Calculated properties

With PBE, we obtain for an ultrathin sheet of I₃Sb a lattice constant a of 7.659 Å, a mean distance to the nearest neighbour of 3.058 Å and a height between the outermost atoms of 3.578 Å.

With r²SCAN, we obtain for ordered GaAs₀.₅Sb₀.₅ (Pmm2, No. 25) a lattice constant a of 4.179 Å, a lattice constant b of 4.179 Å, a lattice constant c of 17.66 Å, a density of 5.428 g/cm³ and a mean distance to the nearest neighbour of 2.537 Å.

Calculations on F₁₂Ni₃Sb (Im3̄m, No. 229) with PBE+U yield a lattice constant a of 7.856 Å.

Calculations on ordered WS₁.₇₅Se₀.₂₅ (Pm, No. 6) (-1.6% biaxial strain parallel to (001)) with PBE+D3(BJ) yield a lattice constant a of 5.399 Å, a lattice constant b of 3.118 Å, a lattice constant c of 12.30 Å, a density of 8.328 g/cm³, a mean distance to the nearest neighbour of 2.407 Å and a shortest distance from W to its first shell of neighbours of 2.392 Å.

Calculations on AlBGaP₃ (C222₁, No. 20) with PBE yield a lattice constant a of 5.236 Å, a lattice constant b of 15.42 Å, a lattice constant c of 5.146 Å, a density of 3.204 g/cm³, a mean distance to the nearest neighbour of 2.135 Å and a shortest distance from P to its first shell of neighbours of 2.015 Å.

Calculations on Cd₂S₈SeTeZn₈ (Pm, No. 6) (uniaxial strain ∥ [100]: +0.75%) with PBEsol yield a lattice constant a of 6.826 Å, a lattice constant b of 3.911 Å, a lattice constant c of 16.26 Å, a density of 4.677 g/cm³, a mean distance to the nearest neighbour of 2.359 Å and a shortest distance from S to its first shell of neighbours of 2.298 Å.

Calculations on B₂NP (P6̄m2, No. 187) with PBE+D3(BJ) yield a lattice constant a of 2.910 Å, a lattice constant c of 6.611 Å, a density of 2.281 g/cm³ and a mean distance to the nearest neighbour of 1.680 Å.

Calculations on F₇K₂NiV (Imma, No. 74) with PBE+U yield a lattice constant a of 7.640 Å, a lattice constant b of 10.72 Å and a lattice constant c of 8.084 Å.

With PBEsol, we obtain for 3R-CrCuO₂ (at 10 GPa) a lattice constant a of 2.890 Å, a lattice constant c of 16.86 Å, a density of 6.029 g/cm³, a mean distance to the nearest neighbour of 1.842 Å and a mean distance from the Cu site to its 2 nearest neighbours of 1.808 Å. Measurements on CrCuO2 (mcconnellite, R-3m) at ambient pressure find a = 2.975, c = 17.102 Å.

Calculations on MoSSe₃Ta (P3m1, No. 156) with rev-vdW-DF2 yield a lattice constant a of 3.343 Å, a lattice constant c of 12.77 Å, a density of 7.333 g/cm³ and a mean distance to the nearest neighbour of 2.532 Å.

Calculations on Mo₄S₅SeTe₂ (P3m1, No. 156) (at 1 GPa) with PBE+D3(BJ) yield a lattice constant a of 3.237 Å, a lattice constant c of 24.70 Å, a density of 6.505 g/cm³, a mean distance to the nearest neighbour of 2.464 Å, a shortest distance from Se to its first shell of neighbours of 2.524 Å and a longest distance from Se to its first shell of neighbours of 2.524 Å.

Calculations on NaO₆YZr₂ (Amm2, No. 38) (at 3 GPa) with PBE yield a lattice constant a of 8.242 Å, a lattice constant b of 5.705 Å, a lattice constant c of 5.925 Å, a density of 4.653 g/cm³, a mean distance to the nearest neighbour of 2.085 Å and a shortest distance from Na to its first shell of neighbours of 2.412 Å.

Calculations on N₄NbTi₂V (R3m, No. 160) (+3% biaxial strain parallel to (101̄0)) with PBEsol yield a lattice constant a of 2.951 Å, a lattice constant c of 30.22 Å, a density of 6.303 g/cm³, a mean distance to the nearest neighbour of 2.090 Å, a shortest distance from N to its first shell of neighbours of 2.043 Å and a longest distance from N to its first shell of neighbours of 2.221 Å.

With PBEsol, we obtain for Fe₅Mn₃ (Cmm2, No. 35) (at 12 GPa) a lattice constant a of 2.727 Å, a lattice constant b of 3.853 Å, a lattice constant c of 15.59 Å, a density of 9.006 g/cm³ and a mean distance to the nearest neighbour of 2.355 Å.

With PBE+D3(BJ), we obtain for ordered GaTe₀.₅Se₀.₅ (P3m1, No. 156) a lattice constant a of 3.938 Å, a lattice constant c of 16.15 Å, a density of 5.298 g/cm³, a mean distance to the nearest neighbour of 2.517 Å, a shortest distance from Se to its first shell of neighbours of 2.528 Å and a longest distance from Se to its first shell of neighbours of 2.529 Å.

With r²SCAN, we obtain for CdPb₃Te₄ (Imma, No. 74) a lattice constant a of 6.480 Å, a lattice constant b of 6.492 Å, a lattice constant c of 25.37 Å, a density of 7.745 g/cm³, a mean distance to the nearest neighbour of 3.092 Å and a shortest distance from Pb to its first shell of neighbours of 3.134 Å.

Calculations on B27 BFe with PBE yield a lattice constant a of 5.413 Å, a lattice constant b of 2.945 Å, a lattice constant c of 3.995 Å, a density of 6.952 g/cm³, a mean distance to the nearest neighbour of 1.965 Å and a shortest distance from B to its first shell of neighbours of 1.792 Å. In the lab, it shows a = 5.51, b = 2.95, c = 4.06 Å (powder, room-temperature XRD, on the paper's own axes) and a density of 6.73 g/cm³ (orthorhombic).

Calculations on PdTe2 (P-3m1) (+2% biaxial strain in the (0001) plane) with PBE yield a lattice constant a of 4.171 Å, a lattice constant c of 5.090 Å, a density of 7.832 g/cm³, a mean distance to the nearest neighbour of 2.748 Å, a shortest distance from Pd to its first shell of neighbours of 2.748 Å and a longest distance from Pd to its first shell of neighbours of 2.748 Å. In experiments on unstrained PdTe2 (CdI2 type, P-3m1), a = 4.036, c = 5.128 Å and the density is 8.29 g/cm³ (polycrystal).

With PBE, we obtain for HfO₈TiV₂ (P2, No. 3) a lattice constant a of 5.430 Å, a lattice constant b of 5.442 Å, a lattice constant c of 5.566 Å, a density of 5.273 g/cm³, a mean distance to the nearest neighbour of 1.933 Å and a β of the conventional cell of 119.1 °.

With PBEsol, we obtain for Hf3Zr4C2N5 (I4mm) (+1.6% biaxial strain in the (001) plane) a lattice constant a of 3.275 Å, a lattice constant c of 31.79 Å, a density of 9.688 g/cm³, a mean distance to the nearest neighbour of 2.252 Å, a shortest distance from C to its first shell of neighbours of 2.207 Å and a longest distance from C to its first shell of neighbours of 2.335 Å.

With PBEsol, we obtain for AlCl₈Mg₂Tl (Cmmm, No. 65) (at 0.5 GPa) a lattice constant a of 8.148 Å, a lattice constant b of 8.720 Å, a lattice constant c of 8.033 Å, a density of 3.280 g/cm³, a mean distance to the nearest neighbour of 2.435 Å and a shortest distance from Cl to its first shell of neighbours of 2.289 Å.

With LDA, we obtain for CoS₂Se₂V₂ (Cm, No. 8) a lattice constant a of 12.03 Å, a lattice constant b of 3.226 Å, a lattice constant c of 5.826 Å, a density of 6.269 g/cm³, a mean distance to the nearest neighbour of 2.292 Å and a β of the conventional cell of 116.2 °.

Calculations on WMoO6 (Amm2) with PBEsol yield a lattice constant a of 7.392 Å, a lattice constant b of 5.487 Å, a lattice constant c of 5.517 Å, a density of 5.577 g/cm³, a mean distance to the nearest neighbour of 1.789 Å and a shortest distance from Mo to its first shell of neighbours of 1.736 Å.

With PBE, we obtain for Rb2WCl6 (Fm-3m) (at 1.5 GPa) a lattice constant a of 9.870 Å, a density of 3.920 g/cm³, a mean distance to the nearest neighbour of 2.625 Å, a shortest distance from Cl to its first shell of neighbours of 2.378 Å, a longest distance from Cl to its first shell of neighbours of 2.378 Å and a change in volume of -9.402 %. As measured, Rb2WCl6 (K2PtCl6 type, Fm-3m) at ambient pressure has a = 10 Å (X-ray powder diffraction).